## Ag2YB2C (I4/mmm)
revPBE results
average DOS within approximately ±0.2 eV of the Fermi level: 0.248 states/eV per atom

## AgLiTaNbO6 (R3)
r²SCAN results
theoretical energy band gap: 2.57 eV

## Sc4AlInN6 (scandium aluminum indium nitride) (C2)
PBE results
mean atomic volume: 11.3 Å^3/atom

## Ca-Mg-Bi compound CaMg2Bi2 (P-3m1)
HSE06 results
theoretical minimum direct energy gap: 1.088 eV

## NbW2Mo3C6 (niobium tungsten molybdenum carbide) (P3m1), uniaxial strain ε = +3% along [11-20]
MACE-MPA-0 (machine-learned potential) results
strain energy per atom: 13.01 meV atom⁻¹
longitudinal stress in uniaxial tension (+) or compression (−): 13.11 GPa

## Mo4SeS (P3m1)
PET-OMAD-S (machine-learned potential) results
remark: doubtful: it includes the strain energy of another functional's geometry
enthalpy of formation: 0.07 eV per atom

## SbTaAs2Cl2 (P3m1)
LDA results
theoretical energy band gap: 0.00 eV

## VZrSe4 (vanadium zirconium selenide), ultrathin sheet
PBE results
total magnetic moment per atom: 0.19 μB/atom

## Ta5N6 (tantalum nitride) (P6_3/mcm)
WC results
remark: doubtful: it includes the strain energy of another functional's geometry
enthalpy of formation: -1.27 eV per atom

## LaYScAlO6 (R3), +2.4% biaxial strain in the (10-10) plane
SCAN results
remark: doubtful
harmonic average of the effective mass of holes over crystal directions: 1.773 m₀

## stannous sulfate (Pnma), at 6 GPa
rVV10 results
mean atomic volume: 12.4 Å^3/atom
measured: SnSO4 (Pnma) at ambient pressure: volume = 13.87 Å³/atom (diffraction)

## CsCl-type LiAg (Pm-3m), -2% uniaxial strain along [110]
vdW-DF-C09 results
theoretical energy band gap: 0.00 eV

## alpha′-InAg3, (111)-plane biaxial strain: +1.6%, cell clamped out of plane
PBE results
mean carrier speed at the Fermi energy: 11.64 10⁵ m/s
strain energy per atom: 4.504 meV atom⁻¹
⟨σ_∥⟩ (tension positive): 2.359 GPa

## LiAgF2 (Pmn21)
PBE results
mean atomic volume: 13.6 Å^3/atom

## Ge3Si13 (Cm), +1.6% biaxial strain in the (001) plane
PBE results
first-shell Ge bond distance (max.): 2.507 Å
ε_⊥ (normal to the (001) plane): -0.927 %

## Ge2BiSb3Te8 (Pm), (001)-plane biaxial strain: +1.5%, cell clamped out of plane
HSE06@PBE results
remark: doubtful: the step to a band edge, which was taken from another method's bands, may not hold here
theoretical minimum direct energy gap: 0.434 eV

## VCd7Ge (vanadium cadmium germanide) (Cmmm)
PBE results
mean atomic volume: 21.8 Å^3/atom

## Nb-W-Al compound NbWAl10 (P312)
LAK results
theoretical energy band gap: 0.00 eV

## Pb3Ge5 (lead germanide) (Cm)
PBEsol results
enthalpy of formation: 0.26 eV per atom

## orthorhombic germanium selenide
r²SCAN+rVV10 results
mean atomic volume: 23.8 Å^3/atom
measured: volume = 22.91 Å³/atom (diffraction)

## HgCdSe2 (mercury cadmium selenide) (P3m1), at 1 GPa
PBE+SOC results
mean atomic volume: 29.6 Å^3/atom

## Sc2GaN3 (scandium gallium nitride) (I4/mmm), at the lattice parameters of Sc2AlN3
PBE results
bulk modulus B: 226 GPa

## Hf3InN4 (hafnium indium nitride) (Pm-3m)
LDA results
mean atomic volume: 11.5 Å^3/atom

## MnSn3Te4 (manganese tin telluride) (Pm-3m)
PBE results
total magnetic moment per atom: 0.00 μB/atom

## PbZnTe2 (R-3m)
r²SCAN results
remark: doubtful: it includes the strain energy of another functional's geometry
enthalpy of formation: -0.32 eV per atom

## zinc germanium nitride (P-6m2)
LDA results
remark: doubtful
average DOS within approximately ±0.2 eV of the Fermi level: 0.311 states/eV per atom

## hafnium titanate (P2_1/c)
GW (G0W0@PBE) results
theoretical energy band gap: 3.84 eV
measured: HfTiO4 (orthorhombic, Pbcn): optical gap = 3.42 eV (nanostructure, nanocrystalline sputtered film, allowed indirect transition, optical transmission)

## rock salt cerium nitride
PBE results
mean atomic volume: 16.1 Å^3/atom
measured: volume = 15.73 Å³/atom (diffraction)

## MgCd2ZnS4 (magnesium cadmium zinc sulfide) (P3m1), uniaxial strain ε = +1.6% along [11-20]
PBEsol results
conduction-band effective mass: 0.17 m₀

## Pb4SSe3 (Pmm2), starting from the Pm structure
r²SCAN+rVV10 results
theoretical energy band gap: 0.56 eV

## strontium digallide (P6/mmm), uniaxial strain ε = -1.5% along [1-100]
r²SCAN results
theoretical energy band gap: 0.00 eV

## CaMg3H8 (calcium magnesium hydride) (Immm), at 4.5 GPa
PBE results
theoretical minimum direct energy gap: 3.289 eV